{"formula": "Ba3SeTe2", "sg": "Immm, No. 71", "xc": "vdW-DF3-opt2", "formation energy per atom [eV/atom]": -1.92}
{"formula": "RbZnAs", "sg": "P-6m2, No. 187", "xc": "DFT-HSE06", "formation energy per atom [eV/atom]": -0.53}
{"formula": "CsCuCdS2", "sg": "Cmme, No. 67", "xc": "DFT-HSE06", "formation energy per atom [eV/atom]": -0.86}
{"formula": "SrMgAu2Al2", "sg": "P-3m1", "xc": "DFT-PBEsol", "formation energy per atom [eV/atom]": -0.60}
{"formula": "Cd2SnS2Se", "sg": "P3m1, No. 156", "xc": "DFT-r2SCAN", "formation energy per atom [eV/atom]": -0.60}
{"formula": "cesium tribromide (CsBr3)", "sg": "R-3m, No. 166", "xc": "RPA@r2SCAN", "formation energy per atom [eV/atom]": -1.19, "lab value": "CsBr3 (Pnma): formation enthalpy -432.6 kJ/mol (298.15 K, National Bureau of Standards evaluation of measurements)"}
{"formula": "AgHg2GaO4", "sg": "I-42m", "xc": "DFT-r2SCAN", "formation energy per atom [eV/atom]": -0.77}
{"formula": "CaSr3S4", "sg": "Cmmm", "xc": "DFT-PBEsol", "formation energy per atom [eV/atom]": -2.20}
{"formula": "Cs5F4I", "sg": "C2/m", "xc": "DFT-HSE06", "formation energy per atom [eV/atom]": -2.47}
{"formula": "Ba2Ca2BiTe2Br", "sg": "I4/mmm", "xc": "SCAN+rVV10", "formation energy per atom [eV/atom]": -1.72}
{"formula": "Zr3Sb2", "sg": "R-3m", "xc": "MACE-MPA-0 (machine-learned potential)", "formation energy per atom [eV/atom]": -0.47}
{"formula": "ZrSn2Ga", "sg": "I4/mmm, No. 139", "xc": "DFT (LDA)", "formation energy per atom [eV/atom]": -0.31}
{"formula": "CaAg2SiSeS3", "sg": "P1, No. 1", "xc": "TM", "remark": "doubtful: it relaxed to a cell whose proportions differ from the given one's by over 8%", "formation energy per atom [eV/atom]": -0.81}
{"formula": "Ag3WO3F3", "sg": "R3", "xc": "DFT-r2SCAN", "formation energy per atom [eV/atom]": -1.65}
{"formula": "CdZn5Se6", "sg": "R3m, No. 160", "xc": "DFT (LDA)", "remark": "doubtful: it includes the strain energy of another functional's geometry", "formation energy per atom [eV/atom]": -0.55}
{"formula": "TiWGe2Si2", "sg": "C2, No. 5", "xc": "DFT (LDA)", "remark": "doubtful: it includes the strain energy of another functional's geometry", "formation energy per atom [eV/atom]": -0.35}
{"formula": "Rh4Fe", "sg": "I4/m", "xc": "MACE-MPA-0 (machine-learned potential)", "remark": "not the ground state", "formation energy per atom [eV/atom]": -0.02}
{"formula": "La2SbO2", "sg": "I4/mmm", "xc": "OFR2", "formation energy per atom [eV/atom]": -2.85}
{"formula": "Ga4P3N", "sg": "Pm-3m, No. 221", "xc": "DFT-r2SCAN", "formation energy per atom [eV/atom]": 0.21}
{"formula": "KAl2F7", "sg": "Cmmm, No. 65", "xc": "SevenNet-0+D3(BJ) (machine-learned potential)", "formation energy per atom [eV/atom]": -3.34}
{"formula": "Ag2CdSnS2Se2", "sg": "Fmm2", "xc": "DFT-HSE06", "formation energy per atom [eV/atom]": -0.45}
{"formula": "AgSnSb2", "sg": "Cmmm, No. 65", "xc": "DFT-r2SCAN", "formation energy per atom [eV/atom]": 0.14}
{"formula": "strontium zinc oxide (SrZnO2)", "sg": "Cmcm, No. 63", "xc": "MACE-MPA-0 (machine-learned potential)", "formation energy per atom [eV/atom]": -2.21}
{"formula": "Cu2Al", "sg": "P-3m1, No. 164", "xc": "r2SCAN+SOC", "formation energy per atom [eV/atom]": -0.22, "lab value": "Cu2Al (phase not stated): formation enthalpy -0.239 eV/atom (298 K)"}